Calculated properties

| compound | symmetry | system | method | remark | result | experiment |
|---|---|---|---|---|---|---|
| Na3OCl | Pm-3m | biaxially strained by -1% in the (111) plane | DFT (LDA) | - | directionally averaged hole effective mass (harmonic mean) 1.627 m_e; strain energy E_s 0.799 meV per atom; mean in-plane stress σ_∥ (positive = tensile) -0.763 GPa | - |
| Ca2TiNiO6 | P4/mmm | - | PET-OMat-S (machine-learned potential) | - | C44 75.99 GPa; Poisson's ratio (Hill) 0.241; longitudinal acoustic velocity (polycrystalline average) 7.746 km s⁻¹; transverse sound velocity v_t of the polycrystalline aggregate 4.525 km s⁻¹; elastic-constant Debye temperature T_D 669.2 K | - |
| GeSi2N4 | Imma | biaxially strained by -2.4% in the (001) plane | GFN1-xTB (tight binding) | - | strain energy E_s 15.77 meV per atom; mean in-plane stress σ_∥ (positive = tensile) -11.65 GPa | - |
| vacancy-ordered double perovskite caesium hexachlorogermanate | - | - | DFT-PBE | - | cell volume per atom 32.9 Å3/atom | volume = 29.56 Å³/atom (diffraction) |
| Ga2CO | P-6m2 | - | SevenNet-l3i5 (machine-learned potential) | - | G_Hill 60.89 GPa; modulus of elasticity (Hill average) 162.8 GPa; C11 245.1 GPa; C12 151.0 GPa; C13 119.8 GPa; C33 226.9 GPa | - |
| 51R-SiC | R3m | -0.8% biaxial strain in the (0001) plane | DFT-PBE | - | strain perpendicular to the (0001) plane 0.155 % | - |
| GaTe | - | sheet | DFT-PBEsol | - | calculated direct band gap 1.977 eV | - |
| kochkarite (PbBi4Te7) | P-3m1 | uniaxial strain ∥ [11-20]: +2.4%, transverse dimensions constant | GFN1-xTB (tight binding) | - | strain energy E_s 5.081 meV per atom; uniaxial stress (tension positive) 2.035 GPa | - |
| BiSbTe3 | - | two-dimensional (2D) nanosheet, +3% in-plane biaxial strain | DFT (LDA) | - | E_vac − E_VBM 5.45 eV | - |
| KLaZr2O6 | Pmma | - | SevenNet-l3i5 (machine-learned potential) | - | cell volume per atom 14.4 Å3/atom | - |
| rock-salt MgSe | Fm-3m | +2.4% biaxial strain in the (111) plane, other dimensions held | HSE06@PBE | - | calculated direct band gap 3.110 eV | unstrained MgSe (zinc blende, F-43m): band gap = 4.05 eV (300 K) |
| ordered Sn0.5Ge0.5O2 | I-4 | - | DFT-PBE | - | lowest optical phonon frequency at Γ (imaginary shown as negative) 120.2 1/cm; ⟨ε_∞⟩ 2.922; long-wavelength index of refraction (isotropic average) 1.710; birefringence (n_e − n_o) 0.015 | - |
| PtNi4CuAl6 | Pm | - | AM05 | - | N(E) within ~0.4 eV of E_F 0.328 states/eV per atom | - |
| Ga2BP3 | Imm2 | - | DFT-PBEsol | - | electron effective mass 0.33 m_e | - |
| ordered GeS0.5Se0.5 | Pmn21 | - | rev-vdW-DF2 | without LO-TO splitting | top zone-centre optical mode 291 1/cm | - |
| CaCrMnO4 | Pmn21 | - | PBE+U | - | enthalpy of formation -2.57 eV atom⁻¹ | - |
| hcp gold | P63/mmc | - | MACE-MPA-0 (machine-learned potential) | without LO-TO splitting | top zone-centre optical mode 129 1/cm | - |
| In3GaTe2Se2 | F222 | biaxially strained by -1.5% in the (010) plane | DFT-PBEsol | doubtful: the gap is so narrow that the bands may be crossed or inverted | calculated direct band gap 0.028 eV | - |
| InGaPSb | P3m1 | +1% biaxial strain in the (0001) plane | DFT-PBE | - | strain energy E_s 1.764 meV per atom; mean in-plane stress σ_∥ (positive = tensile) 1.235 GPa | - |
| RbSn2P3O12 | R-3 | - | DFT (r2SCAN) | - | cell volume per atom 13.4 Å3/atom | volume = 13.39 Å³/atom (293 K, diffraction) |
| TaZrS3Te | P3m1 | external pressure of 0.5 GPa | PBE+D3(BJ) | - | calculated energy band gap 0.00 eV | - |
| chalcopyrite silver aluminium telluride | - | uniaxial strain ∥ [100]: +3%, transverse dimensions constant | DFT (LDA) | doubtful | static relative permittivity 11.2 | - |
| Ga3AlP3As | Cm | - | DFT-PBEsol | - | minimum first-shell distance around Ga 2.347 Å; longest Ga bond length in the first coordination shell 2.443 Å | - |
| CdSn5S6 | Pm | biaxially strained by +0.75% in the (010) plane | optB88-vdW | - | calculated direct band gap 0.845 eV | - |
| Pb2AlTaO6 | Fm-3m | - | DFT-PBEsol | doubtful; without LO-TO splitting | top zone-centre optical mode 826 1/cm | - |
| CaSnO2 | Pmma | - | MACE-MPA-0 (machine-learned potential) | - | cell volume per atom 16.9 Å3/atom | - |
| W3MoSe6Te2 | P3m1 | +0.75% biaxial strain in the (0001) plane | PBE+D3(BJ) | - | directionally averaged hole effective mass (harmonic mean) 0.898 m_e; strain energy E_s 1.433 meV per atom; mean in-plane stress σ_∥ (positive = tensile) 1.532 GPa | - |
| ZrSiTe (zirconium silicon telluride) | P4/nmm | biaxially strained by +0.5% in the (100) plane | PBE+D3(BJ) | - | cell volume per atom 20.7 Å3/atom | unstrained ZrSiTe (P4/nmm): volume = 21.58 Å³/atom (diffraction) |
| AlNbO4 (aluminium niobate) | Pbcn | biaxially strained by -1.2% in the (001) plane | SevenNet-0 (machine-learned potential) | - | cell volume per atom 10.3 Å3/atom | - |
| Cd2STe | P3m1 | - | PBE+D4 | - | cell volume per atom 29.7 Å3/atom | - |
| ordered Sn1.5Si0.5C | P3m1 | with the lattice vectors of Ge3SiC2 | r2SCAN+rVV10 | - | ⟨d_NN⟩ 2.046 Å; mean distance between the Sn site and its first-shell neighbors 2.340 Å | - |
| CoNi3Si8 | Cmmm | +0.8% uniaxial strain along [010] | PET-MAD-S 1.6 (machine-learned potential) | - | cell volume per atom 12.8 Å3/atom | - |